First-principles data

Q: What does r2SCAN give for TaON (I41md)?
A: The mean atomic volume is 13 Å3/atom.
When TaON (P21/c) is measured, the volume is 10.66 Å³/atom (diffraction).

Task: estimate the r2SCAN result for the (100) facet of magnesium thioaluminate (MgAl2S4) (I-4, tetragonal).
Answer: IP 6.6 eV

Q: What does r2SCAN give for the (10-1) facet of HfTe2O6 (C2/m, monoclinic)?
A: The surface energy per unit area is 0.0 J/m².

Task: estimate the r2SCAN+D4 result for the (0001) facet of 2H-molybdenum(IV) sulfide.
Answer: IP 5.7 eV
In experiments on MoS2 (2H monolayer, P63/mmc), the ionisation energy is 6.02 eV (monolayer, UPS).

Q: What does r2SCANh give for La3BeTiS7 (P63, hexagonal)?
A: The calculated energy gap is 1.2 eV.

Task: estimate the r2SCAN result for the (001) surface of Sc2Pt2GeTe (I-42d).
Answer: surface energy per unit area 1.4 J/m²

Q: What does an independent-particle absorption spectrum (r2SCAN, shifted to HSE06's gap) give for Li5Nb5WO18 (P1, triclinic) (gap: HSE06, wavelength: 546, thickness: 500)?
A: The calculated optical absorption edge minus bandgap is 0.01 eV, the n(546 nm) is 2.11 and the 546 nm birefringence is 0.274.

Task: estimate the r2SCAN result for NaZn2InTe4 (Pmn21, orthorhombic).
Answer: ΔH_f -0.6 eV/atom

Task: estimate the HSE06+D3 result for Ag2SnTeSe2 (Cmc21, orthorhombic).
Answer: mean atomic volume 28 Å3/atom

Q: What does PBEsol give for the (10-11) facet of TiTaN2 (P63/mmc, hexagonal)?
A: The surface energy per unit area is 2.3 J/m².

Task: estimate the r2SCAN result for YScGaSbO7 (Imma, orthorhombic).
Answer: volumetric mass density 5.74 g/cm³ and E_coh 5.79 eV/atom

Q: What does HSE06 give for InGaSe3 (Cc, monoclinic)?
A: The calculated minimum direct energy gap is 1.76 eV.